Crystal	Symmetry	Case	expt.	Method	Formation energy from the elements [eV/atom]
Sr2CuRuO6	Cm	-	-	r²SCAN	-1.9
Co2Ir3	C2/m	-	-	r²SCAN	0.0
Cu6AuGa3Al4O14	R3	-	-	r²SCAN	-1.9
Sc3Ta2Pb2B8	P-6m2	-	-	r²SCAN	-0.8
PbTiO4	P2/c	-	-	r²SCAN+rVV10	-2.2
Mg3WO6	Pc	-	-	r²SCANh	-2.7
YCu3Se3	Pnma	-	-	HSE06+D3	-0.9
LiScZr15O31	P1	-	-	r²SCAN	-3.6
CoTe3	P21/c	-	-	r²SCAN	-0.1
CsIn2Te4	I422	-	-	r²SCAN+rVV10	-0.5
TiH6C2P2O6	P63	-	-	r²SCAN+rVV10	-1.5
ZnGa23Nb5PO48	P1	-	-	r²SCAN	-2.2
GaTi2(PO4)3	R-3c	-	-	HSE06	-2.5
NiPt	R-3m	-	NiPt (P4/mmm): formation enthalpy = -19 kJ/mol (298 K, calorimetry)	r²SCAN	-0.1
NaHf2Ta2Al13Si	P4/nmm	-	-	r²SCAN	-0.4
Mg3In2Cl8	P-3m1	-	-	r²SCAN+rVV10	-1.8
YScCoRuGa2	Pmc21	-	-	r²SCAN	-0.5
Cs5RbPtTe2	Amm2	-	-	r²SCAN+rVV10	-0.9
YNi4Ru	Cmmm	-	-	r²SCAN	-0.2
Nb5S8	P312	-	-	r²SCAN+rVV10	-1.3
In4GaAs5	I-4	-	-	HSE06	-0.4
Ir4Al3Si	Im-3m	-	-	r²SCAN	-0.8
Al6TcSi16SeO48	P1	-	-	r²SCAN+rVV10	-2.8
Lu5Ge3	I4/mcm	-	Lu5Ge3 (P63/mcm): formation enthalpy = -745 kJ/mol (give or take 0.023, at 298 K)	r²SCAN	-0.8
Ta2CAs2	P-3m1	-	-	r²SCAN	-0.4
Li2TeO4	P4122	-	-	r²SCAN+rVV10	-1.7
Mg2Fe3Ni9P7	P-6	-	-	r²SCAN	-0.5
KAlSi2P4	I-4m2	-	-	r²SCAN	-0.4
Nb4Co3NiSn4H	Cm	no spin	-	r²SCAN	-0.2
NaNi2InTe2	P63/mmc	-	-	r²SCAN	-0.4
Mg4Se3S	I-42m	-	-	r²SCAN+rVV10	-1.5
NiZnSb	P4/nmm	-	-	r²SCAN	-0.2